With r2SCAN, we obtain for the (001) surface of LaNi2P2 in I4/mmm (no spin) a work function φ of 1.86 eV.
Calculations on Ag3TaSe4 in P-43m (temperature: 900, bands: hse06, carriers: electrons, doping: 19) with strained cells' levels (r2SCAN, without spin-orbit coupling) yield an electron DP constant of 2.7 eV.
With Meep, on r2SCAN with the gap of HSE06, we obtain for YGdO2Se in P3m1, #156 an extinction ratio of the wire grid at 193 nm of 38.3 dB and a pass-axis transmittance of the wire grid at 193 nm of 16 %.
With r2SCAN+rVV10, we obtain for Ta2Cs4S11 in Pca2_1, #29 a volume per atom of 29.7 Å3/atom.
With HSE06, we obtain for Zr3Lu4O12 in P-1, #2 a calculated VBM–CBM gap of 5.84 eV.
Calculations on BiIn2Cs3As2 in Cmce, #64 with r2SCAN+rVV10 yield a formation energy of -0.56 eV per atom.
With HSE06, we obtain for OF7P in P-1, #2 a calculated VBM–CBM gap of 6.20 eV.
With r2SCAN, we obtain for Ni2Te3O8 in C2/c, #15 a volume per atom of 14.1 Å3/atom.
Calculations on LiMo3N4 in Pc with r2SCAN yield a net spin moment of 0.00 Bohr magnetons per atom.
With HSE06, we obtain for Sc2S3 in P6_3/m, #176 a calculated smallest direct gap of 2.02 eV. In the lab, Sc2S3 (Fddd) shows a band gap of 2.53 eV (powder, diffuse reflection spectroscopy).
Calculations on Sn3V2Zr3 in P6_3/mcm, #193 with r2SCAN yield a net spin moment of 0.00 Bohr magnetons per atom.
Calculations on Co3MnTi2Sb3 in Imm2, #44 with r2SCAN yield a ρ_calc of 7.63 g cm⁻³, a formation energy with respect to competing phases of 46 meV per atom, an energy of cohesion of 4.28 eV per atom and a N(E_F) of 0.38 per eV per atom.